{"compound": "CdMg2Zn2Se5", "space_group": "R3m", "method": "r2SCAN", "D_calc [g/cm^3]": 4.504, "mean nearest-neighbour (NN) spacing [Å]": 2.516, "lattice parameter a [Å]": 4.143, "c [Å]": 51.07, "Mg-site bond length averaged over the 4 nearest neighbours [Å]": 2.555}
{"compound": "Hg4Sn3PbS4", "space_group": "P3m1", "method": "PBEsol", "D_calc [g/cm^3]": 8.163, "mean nearest-neighbour (NN) spacing [Å]": 2.777, "lattice parameter a [Å]": 8.186, "c [Å]": 5.237, "average nearest-neighbor distance around Sn (CN = 6) [Å]": 2.891, "average nearest-neighbor distance around Pb (CN = 6) [Å]": 2.996}
{"compound": "CsSiS3", "space_group": "P-1", "method": "HSE06", "remark": "doubtful: the cell's symmetry or starting geometry may have kept it from a lower structure", "D_calc [g/cm^3]": 2.982, "mean nearest-neighbour (NN) spacing [Å]": 2.416, "average S-site bond length (first coordination sphere) [Å]": 2.184}
{"compound": "CaAu2", "space_group": "Imma", "method": "r2SCAN", "D_calc [g/cm^3]": 10.74, "mean nearest-neighbour (NN) spacing [Å]": 2.869, "lattice parameter a [Å]": 4.622, "lattice constant b [Å]": 7.076, "Au-site bond length averaged over the 4 nearest neighbours [Å]": 2.786, "expt.": "a = 4.6, b = 7.085, c = 8.055 Å (diffraction, on the paper's own axes)"}